Simulation summary

With PBEsol, we obtain for Fe3Ni5 (R-3m) (+1.6% isotropic strain within the (0001) plane) an average volume per atom of 11 Å3/atom.

Calculations on FrK2AgAu2Sb2 (C2/m) with PBEsol yield an average volume per atom of 31 Å3/atom.

Calculations on SrY2S3 (P-3m1) (initial space group P-3m1, form 2) with PET-OMat-S (machine-learned potential) yield an average volume per atom of 23 Å3/atom.

With MACE-MPA-0 (machine-learned potential), we obtain for CoIrNi2Cu2 (C2/m) an average volume per atom of 12 Å3/atom.

Calculations on Cs2YScO4 (P-3m1) with r²SCAN yield an average volume per atom of 17 Å3/atom.

Calculations on TaNbSe5 (C2/m) with PBEsol yield an average volume per atom of 28 Å3/atom.

With HSE06, we obtain for Rb2LiI3Br6 (C2/m) an average volume per atom of 43 Å3/atom.

Calculations on TaC (P-62m) (-3% isotropic strain within the (10-10) plane) with MACE-MPA-0 (machine-learned potential) yield an average volume per atom of 12 Å3/atom. Experimentally, unstrained TaC (Fm-3m) has a volume of 11.04 Å³/atom (diffraction).